First-principles data

Q: What does HSE give for the (100) face of Pb4SnSe2Te3 in I4mm (8.9 Å thin film)?
A: The nearest-neighbor distance averaged over all atoms is 2.931 angstrom, the vertical distance between the film's topmost and bottommost nuclei is 8.179 angstrom and the shortest interatomic distance is 2.739 angstrom.

Q: What does r2SCAN+D3(BJ) give for the point defect V_Se^{0} (site 3 of 4) in ordered Sn0.5Ge0.5Se2 in Pc (36-atom supercell, referenced to the pure elements) (remark: doubtful: it includes the strain energy of another functional's geometry)?
A: The formation enthalpy is 1.45 eV.

Q: What does HSE give for RbMnCl2Br in I4/mcm?
A: The calculated maximum gap around the Fermi energy is 5.072 eV, the calculated electronic gap between occupied and empty levels is 5.072 eV and the maximum site-projected spin moment is 4.578 Bohr magnetons.

Q: What does HISS+SOC give for the (100) face of TaRh2Zn in I4/mmm (10.2 Å thin film) (remark: doubtful: it includes the strain energy of another functional's geometry)?
A: The surface energy σ is 2.72 J/m².

Task: estimate the GGA-PBEsol result for the (100) face of YPt2GaSi in P4/nmm (4.1 Å thin film).
Answer: average DOS within approximately ±0.2 eV of the Fermi level 0.540 states/eV per atom

Task: estimate the r²SCAN result for As substituting for P (site 1 of 2) in SrV2P4O14 in P-1 (1 in 8).
Answer: calculated maximum gap around the Fermi energy 2.035 eV and calculated electronic gap between occupied and empty levels 0.806 eV

Q: What does r2SCAN+SOC give for Hf substituting for Zr in MgZrPtAg in F-43m (1 in 8)?
A: The average DOS within approximately ±0.4 eV of the Fermi level is 0.587 states/eV per atom.

Q: What does HSE give for the point defect Ni_Se^{0} in Ni3Bi2Se2 in I2_13 (28-atom supercell, referenced to the pure elements) (remark: doubtful: it includes the strain energy of another functional's geometry)?
A: The formation enthalpy is 3.08 eV.

Q: What does rev-vdW-DF2 give for the (001) surface of YWN2 in Pnma (15.6 Å film)?
A: The calculated band gap is 0.00 eV.

Q: What does GGA-PBEsol give for the (110) face of Sc2PtPd in Fm-3m (11.5 Å thin film)?
A: The work function Φ is 3.66 eV.

Q: What does r²SCAN give for the point defect V_Al^{0} (site 5 of 7) in Al7P3As4 in R3m (42 atoms/cell)?
A: The average displacement of first-nearest-neighbor atoms away from the defect site is -0.096 angstrom and the max. displacement of host atoms is 0.185 angstrom.

Q: What does GGA-PBEsol give for a (11-20)-oriented film of Ba6Pd2Zn (thickness: approx. 8 Å, indexing: ordered cell, substitution: La for outermost Ba)?
A: The nearest-neighbor distance averaged over all atoms is 2.849 angstrom, the thickness between the outermost atoms is 4.643 angstrom and the distance from a substituted site to the nearest host atom in the film is 2.558 angstrom.

Q: What does LDA give for the point defect O_i^{0} in In6GaSb7 in P1 (28-atom supercell, referenced to the pure elements) (remark: doubtful: it includes the strain energy of another functional's geometry)?
A: The formation enthalpy is -1.71 eV.

Q: What does r²SCAN give for the (100) face of RbKCaH4 in I4mm (6.6 Å thin film)?
A: The calculated direct band gap is 3.555 eV.

Task: estimate the r2SCAN+rVV10 result for Ca substituting for Cu in Cu2HgSiSe4 in Pmn21 (1 in 8).
Answer: calculated maximum gap around the Fermi energy 0.204 eV and calculated electronic gap between occupied and empty levels 0.000 eV

Q: What does GGA-PBEsol give for the point defect Bi_Sc (next to 3 Se) in Sc7Co2Se2 in Imm2 (1 out of 21)?
A: The average DOS within approximately ±0.4 eV of the Fermi level is 0.826 states/eV per atom.

Q: What does MS1 give for Mg2Sc2Pd3Pt9 in I4/mmm?
A: The average DOS within approximately ±0.4 eV of the Fermi level is 0.740 states/eV per atom.

Q: What does r²SCAN give for the (110) face of Nb2CrRuN2 in P4mm (8.5 Å thin film)?
A: The nearest-neighbor distance averaged over all atoms is 2.062 angstrom, the vertical distance between the film's topmost and bottommost nuclei is 6.816 angstrom and the shortest interatomic distance is 1.923 angstrom.

Q: What does HSE give for CsAgC2 in P4_2/mmc?
A: The lattice parameter along the a axis is 5.294 angstrom and the c lattice constant is 8.965 angstrom.
In experiments on it, a = 5.247 Å.

Task: estimate the GGA-PBEsol result for the point defect Zn_Pd^{0} (site 3 of 3) in Ba2Pd4Zn3Ga in P-4m2 (30-atom supercell, referenced to the pure elements).
Answer: formation enthalpy 0.99 eV

Q: What does SCAN+rVV10 give for the (110) surface of CsTiSeS2 in P-1 (13.7 Å film)?
A: The ionization potential is 4.16 eV.

Task: estimate the r2SCAN+D3(BJ) result for a two-dimensional crystal of ordered GaTe0.5S0.5 in P-3m1 (2L).
Answer: hole effective mass (harmonic mean over directions) 0.185 mₑ

Q: What does r2SCAN+D3(BJ) give for the (110) face of Y2Nb2C3 in C2/m (9.7 Å thin film)?
A: The work function Φ is 2.37 eV.

Q: What does LDA give for the (010) face of TiCo2NiSi2 in P2_1/m (7.3 Å thin film)?
A: The calculated band gap is 0.00 eV.

Task: estimate the GGA-PBEsol result for the point defect Ta_V in CaV2O5 in Pmmn (1 out of 8).
Answer: substitutional energy -0.21 eV

Task: estimate the AM05 result for the point defect Ag_Pd in FeCoPd2P2 in P-4m2 (1 out of 8) (remark: doubtful: it includes the strain energy of another functional's geometry).
Answer: substitutional energy 1.08 eV

Q: What does LDA give for the (11-20) face of Li2PbF6 in P-31m (10.1 Å thin film)?
A: The electron affinity (EA) is 7.39 eV.

Task: estimate the r2SCAN+SOC result for the (100) face of RbAg3Se2 in C2/m (15.0 Å thin film) (remark: doubtful: it includes the strain energy of another functional's geometry).
Answer: surface energy σ 0.48 J/m²

Task: estimate the HSE result for the (10-10) face of Mn5Rh in P-62m (11.3 Å thin film) (remark: doubtful: it includes the strain energy of another functional's geometry).
Answer: surface energy σ 2.91 J/m²

Q: What does r²SCAN give for the (100) face of CoAu2Zn5 in I4/mmm (7.9 Å thin film)?
A: The surface energy σ is 1.20 J/m².

Q: What does GGA-PBEsol give for the point defect Fe_Cr in EuCr2As2 in Immm (1 out of 16)?
A: The average DOS within approximately ±0.4 eV of the Fermi level is 1.517 states/eV per atom, the spin polarization around the Fermi energy is 1.88 %, the net magnetic moment of the simulation cell (spin only) is 0.432 Bohr magnetons and the maximum site-projected spin moment is 6.758 Bohr magnetons.

Q: What does HSE give for the (101) surface of Sc2HfIn3 in P4/mmm (6.1 Å film) (remark: doubtful: it includes the strain energy of another functional's geometry)?
A: The surface energy σ is 1.36 J/m².